Computed values

r²SCAN+U+rVV10 run on CO3Ti in C2/m finished: ΔHf = -2.26 eV atom⁻¹
r²SCAN run on LiN2P in P41212 finished: volume per atom = 9.4 Å³ per atom [lab value: LiN2P (I-42d): volume = 9.31 Å³/atom (diffraction)]